Hf₂Nb₃Te₄ [Cm, monoclinic]; PET-OMAD-S (machine-learned potential); average volume per atom: 22.1 Å³/atom
tungsten (W) [P6₃/mmc, hexagonal]; DFT-LDA; average volume per atom: 15.7 Å³/atom; vs experimental value: W (Im-3m): volume 15.85 Å³/atom (diffraction)
Y3PbC [Pm-3m], +1.6% biaxial strain in the (110) plane, other dimensions held; PET-MAD-S 1.6 (machine-learned potential); strain energy Es: 7.268 meV/atom; average in-plane normal stress (+ tensile, − compressive): 2.997 GPa
BF2 [P21/c], at 1 GPa; HSE06+D3; calculated minimum direct energy gap: 6.886 eV
WCrSi₄C₆ [P3m1, trigonal]; HSE; N(E) within ~0.4 eV of EF: 0.140 states/eV per atom; spin polarisation of the electronic states near the Fermi level: 20.36 %; maximum atom-resolved spin moment: 2.363 μ_B
Al₂Ge₂O₇ [C2/m, monoclinic], at a pressure of 9 GPa; HSE; average volume per atom: 10.2 Å³/atom; vs experimental value: Al2Ge2O7 (C2/c) at ambient pressure: volume 11.39 Å³/atom (diffraction)
rock-salt YAs [Fm-3m]; DFT-LDA; Poisson's ratio (Voigt–Reuss–Hill average): 0.234; polycrystalline longitudinal sound velocity: 5.374 km s⁻¹; shear sound speed (polycrystalline): 3.167 km s⁻¹; elastic-constant Debye temperature TD: 366.4 K
Zr2NbRh2 [Immm]; BEEF-vdW; N(E) within ~0.2 eV of EF: 1.015 states/eV per atom
NpCr₂Ge₂ [I4/mmm, tetragonal]; r2SCAN+SOC; N(E) within ~0.2 eV of EF: 0.471 states/eV per atom; maximum atom-resolved spin moment: 3.502 μ_B; maximum magnitude of the site-projected orbital moment: 2.384 μ_B
Li₂BaPH [Cmcm, orthorhombic]; r2SCAN+rVV10; electron band mass: 0.43 m₀
rock-salt indium phosphide [Fm3̄m, cubic], (001) plane strained biaxially by -1%; MS2; N(E) within ~0.2 eV of EF: 0.499 states/eV per atom; ⟨vF⟩: 7.024 10⁵ m/s
Ti₄AuZn₃ [P4/mmm, tetragonal]; r²SCAN; N(E) within ~0.2 eV of EF: 1.075 states/eV per atom